Computed values

Calculations on Cs2AuCl (Fm-3m) with PBEsol yield a polycrystalline shear modulus in the Voigt-Reuss-Hill approximation of 9.51 GPa, a Hill Young's modulus EH of 23.80 GPa, a stiffness matrix element C11 of 30.71 GPa, a stiffness matrix element C12 of 8.50 GPa and a stiffness matrix element C44 of 8.58 GPa.
Calculations on ordered Sn0.8Ge0.2Te (I4, No. 79) ([100], [001] shear strain component = +1.12%) with PBEsol (remark: doubtful: the cells may differ in a second way, such as a distortion that only some of them made, so their differences needn't come from the stated change; without LO-TO splitting) yield a highest optical phonon frequency at Γ of 117 1/cm.
Calculations on Na3AgTe (P63/m, No. 176) with SOGGA yield a ΔEf of -0.36 eV atom⁻¹.
With MS1, we obtain for BaIn2Ga2 (I4/mmm, No. 139) a V/N of 26.1 Å³ per atom.
With r2SCAN, we obtain for TaNb2N3 (P4/mmm) a ΔEf of -0.77 eV atom⁻¹.
With MS0, we obtain for LuSb2O4Cl (P4/mmm, No. 123) ((100) in-plane biaxial strain of +1.6%) a V/N of 15.6 Å³ per atom.
With r2SCAN+D3(BJ), we obtain for In3Ga5Se5S3 (P3m1, No. 156) ((0001) in-plane biaxial strain of +1.5%) a strain energy per atom of 3.893 meV/atom and a mean in-plane stress σ∥ (positive = tensile) of 1.612 GPa.
With Stillinger-Weber (force field), we obtain for CdHg2Zn3Te6 (Pmm2, No. 25) a polycrystalline shear modulus in the Voigt-Reuss-Hill approximation of 17.88 GPa, a Hill Young's modulus EH of 47.64 GPa, a Voigt-Reuss-Hill Poisson ratio ν_VRH of 0.332, an isotropic aggregate VP of 3.287 km s⁻¹, a transverse acoustic velocity vT in polycrystalline form of 1.647 km s⁻¹ and a θD^el of 175.1 K.
Calculations on W2TaMo3 (P4mm, No. 99) (fixed Ti2TaMo3 cell) with HSE06 yield a computed VBM–CBM gap of 0.00 eV.
With HSE06, we obtain for ordered BeTe0.75Se0.25 (Amm2, No. 38) ((010) in-plane biaxial strain of +3%) an a-axis length of 4.029 Å, a lattice parameter b of 9.346 Å, a lattice constant c of 9.666 Å, a theoretical density of 4.542 g cm⁻³, an average nearest-neighbor distance of 2.370 Å and a smallest first-neighbour distance of beryllium of 2.294 Å.
With HSE06, we obtain for NaGaO2 (R-3m, No. 166) a computed VBM–CBM gap of 5.02 eV.
Calculations on Sn3S4Se2 (C2/m, No. 12) (uniaxial strain ∥ [010]: -3%) with PET-MAD-S 1.6+D3(BJ) (machine-learned potential) (remark: without LO-TO splitting) yield a highest optical phonon frequency at Γ of 340 1/cm.
With PBEsol, we obtain for Zr8MgAl (P4/m, No. 83) a ΔEf of -0.09 eV atom⁻¹.
Calculations on γ-CuTi-type TiAg (+2.4% strain along the [110] axis, no transverse cell relaxation) with HSE06 (remark: without LO-TO splitting) yield a highest optical phonon frequency at Γ of 310 1/cm.
Calculations on MgAl2Se4 (R-3m) with PET-OMat-S+D3(BJ) (machine-learned potential) yield an average lattice thermal conductivity at room temperature of 9.881 W/m·K, a basal-plane (⊥ c) lattice thermal conductivity at room temperature of 14.14 W/m·K, a lattice thermal conductivity parallel to c (300 K) of 1.356 W/m·K and an orientation-averaged phonon thermal conductivity at room temperature for isotopically pure material of 10.44 W/m·K.
With r2SCAN+SOC, we obtain for YHf2N3 (I4/mmm, No. 139) a DOS within ~0.2 eV of EF of 0.233 states/eV per atom.
Calculations on Li5BiF8 (C2/m) with PBEsol (remark: doubtful: it relaxed to a cell whose proportions differ from the given one's by over 8%) yield a bulk modulus K of 48 GPa.
Calculations on Mg2Cd2STe3 (Cm, No. 8) (biaxially strained by -3.6% in the (001) plane, cell otherwise fixed) with r2SCAN yield a total (electronic + ionic) dielectric constant of 8.2.
Calculations on Rb2Ga2SiGe (P-6m2) (+1% biaxial strain in the (0001) plane) with HSE06 yield a strain component in the direction normal to (0001) of -0.178 %.
With PET-OMat-S (machine-learned potential), we obtain for W2IrNi (Pmm2, No. 25) a lowest q = 0 optical phonon frequency ν_opt (minus sign if imaginary) of 62.22 1/cm.
With DD-r2SCANH, we obtain for SiN2 (Pa-3) a computed minimum direct band gap of 7.928 eV.
With r2SCAN, we obtain for Zr2GaN (P63/mmc, No. 194) a V/N of 16.1 Å³ per atom.
With r2SCAN+D3(BJ), we obtain for C5N4 (R3c) an a-axis length of 8.772 Å, a lattice constant c of 11.40 Å, a theoretical density of 1.522 g cm⁻³ and an average nearest-neighbor distance of 1.185 Å. Experiment gives it a = 9.062, c = 11.625 Å.
With HSE06, we obtain for Cd5SnS5Te (P3m1, No. 156) (fixed Pb5SnS5Te cell) (remark: without LO-TO splitting) a highest optical phonon frequency at Γ of 292 1/cm.
Calculations on ScGaTe3 (Cmc21, No. 36) with SOGGA11 yield an electron effective mass m* of 0.37 m0.
Calculations on Heusler HfRh2Al with PET-OMat-S (machine-learned potential) yield a ΔEf of -1.01 eV atom⁻¹.
With PET-OMAD-S (machine-learned potential), we obtain for BeMg2CdTe4 (Cm, No. 8) a ΔEf of -0.56 eV atom⁻¹.
With HSE06, we obtain for Ag4O3 (I41/amd, No. 141) (fixed Cu4O3 cell) a DOS within ~0.4 eV of EF of 0.316 states/eV per atom.
Calculations on Hf3Pd (P4/mmm, No. 123) with PET-OMat-S (machine-learned potential) yield a bulk modulus K of 121 GPa.
Calculations on Sn2Si7C (R3m, No. 160) with LDA (remark: doubtful: it includes the strain energy of another functional's geometry) yield a ΔEf of 0.25 eV atom⁻¹.
With PBEsol, we obtain for Ni5Pb (Cmmm) (on the lattice of Ni5Ge) (remark: without LO-TO splitting) a highest optical phonon frequency at Γ of 334 1/cm.
With r2SCAN, we obtain for HfGe2 (Cmcm) (+1.5% biaxial strain in the (001) plane) a DOS within ~0.2 eV of EF of 0.283 states/eV per atom, a strain energy per atom of 5.055 meV/atom and a mean in-plane stress σ∥ (positive = tensile) of 2.938 GPa.